DFT results

r2SCAN run on orthorhombic ScFe3Pt3P4 [Amm2], FM finished: net magnetic moment = 0.21 μB/atom
LDA run on rhombohedral Ag3CuCl2Br2 [R-3m], at a pressure of 4 GPa (remark: doubtful: it relaxed to a cell whose proportions differ from the given one's by over 8%) finished: volume = 18.3 Å³/atom
PET-OMAD-S (machine-learned potential) run on orthorhombic hafnium dioxide [Pca21], biaxially strained by -1.2% in the (001) plane finished: volume = 10.7 Å³/atom; vs experiment: unstrained HfO2 (P21/c): volume = 11.53 Å³/atom (diffraction)
PBE+D3(BJ) run on 2H-tungsten(IV) selenide, +2% [1-100] uniaxial strain finished: volume = 20.1 Å³/atom; vs experiment: unstrained WSe2 (P63/mmc): volume = 20.15 Å³/atom (diffraction)
SevenNet-l3i5+D3(BJ) (machine-learned potential) run on matlockite-type calcium hydride bromide finished: volume = 19.2 Å³/atom; vs experiment: volume = 19.62 Å³/atom (diffraction)
PBE+D3(BJ) run on CuInAsCl [R3m] (remark: doubtful) finished: density of states within about 0.2 eV of the Fermi level = 0.465 states/eV per atom
PBE run on caesium silver bismuth chloride double perovskite (remark: without LO-TO splitting) finished: highest zone-center phonon frequency = 256 cm-1; vs experiment: highest zone-centre phonon = 280 cm⁻¹ (single crystal, Raman spectroscopy at 532 nm)
LDA run on trigonal InScN2 [P3m1], at a pressure of 3 GPa finished: calculated band gap = 1.64 eV
PBE+D3(BJ) run on rhombohedral LaLiH2F2 [R3m] finished: calculated smallest direct gap = 2.691 eV
PBEsol run on orthorhombic YTaB4 [Pmmm] finished: volume = 10.2 Å³/atom
PBE+U run on orthorhombic K2FeGaF7 [Imma] finished: volume = 15.2 Å³/atom
PBE run on rhombohedral Al4InN5 [R-3m] (remark: doubtful) finished: hole mass (harmonic mean over directions) = 0.644 m_e